First-principles data

- rhombohedral PdPbBr$_6$ (space group R-3m): GW (G₀W₀@r2SCAN) computed minimum direct energy gap 1.790 eV
- orthorhombic PdP$_2$O$_6$ (space group Pmna): N12 V/N 14 Å³ per atom [experiment: volume 13.41 Å³/atom (diffraction)]
- hexagonal CrIr$_5$ (space group P-62m): TM E$_{form}$ -0.1 eV per atom
- tetragonal Hf$_2$MoPd (space group P4/mmm): r2SCAN meta-GGA volumetric mass density 12.86 g/cc, mean nearest-neighbor separation 2.847 Å, cell length a 3.326 Å, length of lattice vector c 6.530 Å, mean distance d$_{avg}$ of the 14 nearest atoms from the Pd site 3.072 Å
- orthorhombic RuAu$_5$ (space group Cmmm): HSE06 hybrid DFT (remark: doubtful: the cell isn't fully relaxed) softest optical mode frequency at q = 0 (negative if unstable) 64.34 cm⁻¹
- trigonal NaAgLiRhH$_6$ (space group P3m1): PET-OMat-S (machine-learned potential) K$_0$ 19 GPa
- cubic AgYScAl (space group F-43m): WC near-Fermi-level density of states (DOS, window half-width ≈ 0.2 eV) 0.864 states/eV per atom, average Fermi velocity 2.652 10⁵ m/s
- hexagonal Rb$_2$Ga$_2$SiGe (space group P-6m2), +2% (0001) biaxial strain: DFT-LDA softest optical mode frequency at q = 0 (negative if unstable) 47.70 cm⁻¹
- cubic PdBi$_2$ (space group Pa-3): DFT-LDA E$_{form}$ -0.2 eV per atom
- monoclinic GaAl$_3$N$_4$ (space group C2/m): HSE06+BSE index of refraction at 589 nm (excitons included) 2.394
- tetragonal ZrCoAl$_5$ (space group P4/mmm): r2SCAN meta-GGA volumetric mass density 4.241 g/cc, mean nearest-neighbor separation 2.552 Å, cell length a 4.089 Å, length of lattice vector c 6.675 Å, mean distance d$_{avg}$ of the 12 nearest atoms from the Zr site 2.893 Å
- rhombohedral CsScS$_2$ (space group R-3m): DD-RSH-CAM computed band gap 3.1 eV